Simulation summary

With PBE, we obtain for In2GaAlSb4 (P-42m, tetragonal) a formation energy per atom of -0.1 eV per atom.

With PBE, we obtain for NiCu (Pm-3m, cubic) a formation energy per atom of 0.1 eV per atom.

With CHGNet 0.3.0+D3(BJ) (machine-learned potential), we obtain for CoZnTe2 (P-4m2, tetragonal) (biaxially strained by +1.5% in the (001) plane) a maximum zone-centre phonon frequency ω_max of the modelled cell of 209.3 cm^-1, a strain energy per atom of 1.201 meV atom⁻¹ and an average in-plane stress (tensile positive) of 0.384 GPa.

Experimentally, HGaO2 (Pnma) has a volume of 8.19 Å³/atom (diffraction). Calculations on β-HGaO2 (Pmn21) with PET-MAD-S 1.6 (machine-learned potential) yield a volume of 8 Å³ per atom.

Calculations on hafnium titanate (Pc, monoclinic) with PBEsol yield a volume of 11 Å³ per atom.

When YHg (Pm-3m) is measured, the volume is 24.92 Å³/atom (diffraction). Calculations on YHg (Pm-3m, cubic) with rSCAN yield a volume of 26 Å³ per atom.

Calculations on ZrTaW4N6 (P3m1, trigonal) (biaxially strained by +1.5% in the (0001) plane) with PBE yield a near-Fermi-level density of states (DOS, window half-width ≈ 0.4 eV) of 0.445 states/eV per atom.

With PBE+D3(BJ), we obtain for Pt2SSe3 (P-1, triclinic) a ρ of 9.512 g/cc, an average nearest-neighbor distance of 2.464 Å, an a-axis lattice constant of 6.061 Å, a lattice parameter b of 6.081 Å and a unit-cell edge length c of 7.442 Å.

In experiments on unstrained CoFe (CuZn type, Pm-3m), the saturation moment per atom is 2.35 μB (0 K, ordered state). Calculations on CsCl-type CoFe (biaxially strained by -3% in the (001) plane) with PBE yield a magnetic moment per atom of 2.2 μB per atom.

Calculations on a 2D sheet of AgBP2S6 with PBE0@PBE yield an ionization energy of 6.8 eV.

Calculations on Ta3SbO10 (Pmm2, orthorhombic) (+2.4% strain along the [001] axis, no transverse cell relaxation) with optB88-vdW yield an electron effective mass m* of 0.63 m₀.

Measurements on unstrained PtS2 (P-3m1) find a band gap of 0.95 eV. Calculations on 1T-PtS2 (P-3m1) (on the lattice of PtSe2) with LDA (VWN) (remark: doubtful: the gap is so narrow that the bands may be crossed or inverted) yield a theoretical bandgap of 0.1 eV.

With LDA, we obtain for rock-salt tantalum monocarbide (Fm-3m, cubic) a near-Fermi-level density of states (DOS, window half-width ≈ 0.2 eV) of 0.324 states/eV per atom and a ⟨v_F⟩ of 9.342 10⁵ m/s.

With SevenNet-0 (machine-learned potential), we obtain for Co3Cu4Ti (P3m1) (remark: without LO-TO splitting) a highest-frequency Γ mode without LO–TO splitting of 293 cm^-1.

Calculations on Pt2Pd3Ge2Sn3 (P3m1, trigonal) with LDA yield a volume of 19 Å³ per atom.

Calculations on WC-type MoN (P-6m2) (+0.8% biaxial strain in the (0001) plane) with rSCAN yield a near-Fermi-level density of states (DOS, window half-width ≈ 0.2 eV) of 0.538 states/eV per atom, a ⟨v_F⟩ of 6.351 10⁵ m/s, a strain energy per atom of 2.527 meV atom⁻¹ and an average in-plane stress (tensile positive) of 5.194 GPa.

With PET-OMat-S (machine-learned potential), we obtain for Co2Cu2InTl (P-6m2, hexagonal) a volume of 15 Å³ per atom.

With optB88-vdW, we obtain for Zn3S2Se (P3m1, trigonal) (biaxially strained by +1.5% in the (0001) plane) a theoretical minimum direct energy gap of 1.349 eV.

Calculations on BeZn2 (Amm2, orthorhombic) (biaxially strained by -1% in the (100) plane) with MACE-MPA-0 (machine-learned potential) yield a volume of 12 Å³ per atom.

Calculations on ScSn2BiO6 (Imm2, orthorhombic) (biaxially strained by -4.5% in the (001) plane) with PBE yield an electron effective mass m* of 0.64 m₀.

With PBEsol, we obtain for hexagonal LaCl3 (P63/m) a volume of 26 Å³ per atom.

With PBEsol, we obtain for Pb2FeBiO6 (Fm-3m, cubic) (under 2.5 GPa) (remark: not the ground state; doubtful: the k-mesh, or the interpolation on it, may be too coarse) a magnetic moment per atom of 0.3 μB per atom.

Calculations on Li2PbNP (P4/mmm, tetragonal) with RPBE yield a C33 of 112.7 GPa and a C44 of 19.43 GPa.

When unstrained Ga2PAs (alloy, F-43m) is measured, the band gap is 2.0 eV (300 K). Calculations on Ga2PAs (P3m1) (+4.5% biaxial strain in the (0001) plane, other dimensions held) with r2SCAN yield a theoretical bandgap of 0.7 eV.